Computed values

Formula	Space group	Case	Method	Remark	Result	expt.
BaCuRuAs₂	I4̄m2	-	PBE	-	near-Fermi-level density of states (DOS, window half-width ≈ 0.2 eV) 0.739 states/eV per atom	-
PtNi₃Si₄	Pm	under biaxial strain of +1% in the (001) plane	SCAN	-	near-Fermi-level density of states (DOS, window half-width ≈ 0.2 eV) 0.261 states/eV per atom	-
Ge-II	-	-	GFN1-xTB (tight binding)	-	near-Fermi-level density of states (DOS, window half-width ≈ 0.2 eV) 0.407 states/eV per atom; mean carrier speed at the Fermi energy 12.69 10⁵ m/s; relative energy (diamond lattice taken as zero) 457.9 meV atom⁻¹	-
PdCuSn₈	C222	-	r2SCAN	-	near-Fermi-level density of states (DOS, window half-width ≈ 0.2 eV) 0.368 states/eV per atom	-
Co3PdSi4	R3	-	PBE	-	near-Fermi-level density of states (DOS, window half-width ≈ 0.2 eV) 0.435 states/eV per atom	-
Pd₅BiSn	R3m	-	LDA	-	near-Fermi-level density of states (DOS, window half-width ≈ 0.2 eV) 0.514 states/eV per atom	-
D03 Mg₃La	-	-	vdW-DF-cx	-	near-Fermi-level density of states (DOS, window half-width ≈ 0.2 eV) 0.507 states/eV per atom; mean carrier speed at the Fermi energy 5.533 10⁵ m/s	-
A15 Cr3Pt	Pm-3n	started as P42/mmc	revTPSS	-	near-Fermi-level density of states (DOS, window half-width ≈ 0.2 eV) 1.459 states/eV per atom; relative energy E_rel (reference: P63/mmc structure) -9.23 meV atom⁻¹	-
CeRuPO	P4/nmm	under an applied pressure of 20 GPa	PBEsol	doubtful: the average over energy may be far from the value at the Fermi level itself, and can even change the other way	near-Fermi-level density of states (DOS, window half-width ≈ 0.2 eV) 0.904 states/eV per atom; spin polarisation of the electronic states near the Fermi level 18.37 %	-
Ti₃Pt₃GeSi₂	P6̄	at the lattice parameters of Ti₃Co₃GeSi₂	PW91	-	near-Fermi-level density of states (DOS, window half-width ≈ 0.2 eV) 0.554 states/eV per atom	-
hcp Au	P63/mmc	-	LDA	doubtful	near-Fermi-level density of states (DOS, window half-width ≈ 0.2 eV) 0.319 states/eV per atom	-
Ir7Pt	Cmmm	+2.4% biaxial strain in the (010) plane	PBEsol	-	near-Fermi-level density of states (DOS, window half-width ≈ 0.2 eV) 1.079 states/eV per atom; strain energy per atom 30.02 meV atom⁻¹; mean biaxial stress (tension positive) 13.50 GPa	-
InBBi₂	R3m	-	PBE	-	near-Fermi-level density of states (DOS, window half-width ≈ 0.2 eV) 0.533 states/eV per atom	-
MnP-type PtGe	-	under biaxial strain of -3.6% in the (001) plane	PBEsol	-	near-Fermi-level density of states (DOS, window half-width ≈ 0.2 eV) 0.272 states/eV per atom; strain energy per atom 33.20 meV atom⁻¹; mean biaxial stress (tension positive) -9.406 GPa	-
V	Im3̄m	-	PBEsol	-	near-Fermi-level density of states (DOS, window half-width ≈ 0.2 eV) 1.714 states/eV per atom; mean carrier speed at the Fermi energy 4.092 10⁵ m/s	-
FeCoNi	I4mm	+1% biaxial strain in the (100) plane	PBE	-	near-Fermi-level density of states (DOS, window half-width ≈ 0.2 eV) 1.127 states/eV per atom; mean carrier speed at the Fermi energy 2.560 10⁵ m/s; spin polarisation of the electronic states near the Fermi level -70.91 %; maximum local spin moment 2.640 μB; strain energy per atom 1.752 meV atom⁻¹; mean biaxial stress (tension positive) 2.898 GPa	-
Sc₂AlP₃	P6̄m2	under an applied pressure of 2.5 GPa	LDA (VWN)	-	near-Fermi-level density of states (DOS, window half-width ≈ 0.2 eV) 0.196 states/eV per atom	-
NbTi₃Si₄	Pmmm	-	PBEsol	-	near-Fermi-level density of states (DOS, window half-width ≈ 0.2 eV) 0.580 states/eV per atom	-
Ru4Co	P-3m1	on the lattice of Ru4Ir	LDA (VWN)	-	near-Fermi-level density of states (DOS, window half-width ≈ 0.2 eV) 0.998 states/eV per atom; spin polarisation of the electronic states near the Fermi level -11.20 %; maximum local spin moment 1.606 μB	-
NbSSe	-	ultrathin sheet	LDA	-	near-Fermi-level density of states (DOS, window half-width ≈ 0.2 eV) 0.885 states/eV per atom; mean 2D Young's modulus 92.29 N/m	-
PdPb₂	I4/mcm	ε = +3% along [001], all other strain components zero	r2SCAN	-	near-Fermi-level density of states (DOS, window half-width ≈ 0.2 eV) 0.510 states/eV per atom	-
CoCuSn₈	C222	-	PBEsol	-	near-Fermi-level density of states (DOS, window half-width ≈ 0.2 eV) 0.467 states/eV per atom	-
Ni3Al	Pm-3m	on the lattice of Pt3Al	LDA	-	near-Fermi-level density of states (DOS, window half-width ≈ 0.2 eV) 1.241 states/eV per atom; mean carrier speed at the Fermi energy 1.876 10⁵ m/s; spin polarisation of the electronic states near the Fermi level -51.93 %; maximum local spin moment 0.271 μB	unstrained Ni3Al (cubic Cu3Au type (L1_2), Pm-3m): ordered moment 0.075 μB (for Ni, magnetisation)
CuZr	Cm	under biaxial strain of -1% in the (100) plane	PBE	-	near-Fermi-level density of states (DOS, window half-width ≈ 0.2 eV) 1.037 states/eV per atom	-
WMoSb₂	P6̄m2	under biaxial strain of +0.8% in the (101̄0) plane	r2SCAN	-	near-Fermi-level density of states (DOS, window half-width ≈ 0.2 eV) 0.435 states/eV per atom; mean carrier speed at the Fermi energy 5.791 10⁵ m/s	-
ZrTaCoSi₂	I4̄m2	under biaxial strain of -3% in the (001) plane	WC	-	near-Fermi-level density of states (DOS, window half-width ≈ 0.2 eV) 0.778 states/eV per atom; spin polarisation of the electronic states near the Fermi level 7.92 %; maximum local spin moment 1.098 μB	-
VSiC₂	P3m1	at the lattice parameters of MoSiC₂	PBE	-	near-Fermi-level density of states (DOS, window half-width ≈ 0.2 eV) 0.548 states/eV per atom	-
TaNbC₂	R3̄m	-	r2SCAN	-	near-Fermi-level density of states (DOS, window half-width ≈ 0.2 eV) 0.326 states/eV per atom; mean carrier speed at the Fermi energy 7.830 10⁵ m/s	-
La₂FeSiO₆	P4/mmm	-	PBEsol	-	near-Fermi-level density of states (DOS, window half-width ≈ 0.2 eV) 0.214 states/eV per atom; spin polarisation of the electronic states near the Fermi level -52.40 %; maximum local spin moment 2.492 μB	-
ZnSnBi2	R3m	-	PBE	-	near-Fermi-level density of states (DOS, window half-width ≈ 0.2 eV) 0.152 states/eV per atom; mean carrier speed at the Fermi energy 6.021 10⁵ m/s	-
PdTeSe	P3m1	under biaxial strain of +2% in the (112̄0) plane	PBE+D3(BJ)	-	near-Fermi-level density of states (DOS, window half-width ≈ 0.2 eV) 0.481 states/eV per atom; strain energy per atom 4.659 meV atom⁻¹; mean biaxial stress (tension positive) 1.753 GPa	-
AuAlSn2	P-3m1	-	r2SCAN	-	near-Fermi-level density of states (DOS, window half-width ≈ 0.2 eV) 0.355 states/eV per atom; mean carrier speed at the Fermi energy 7.650 10⁵ m/s	-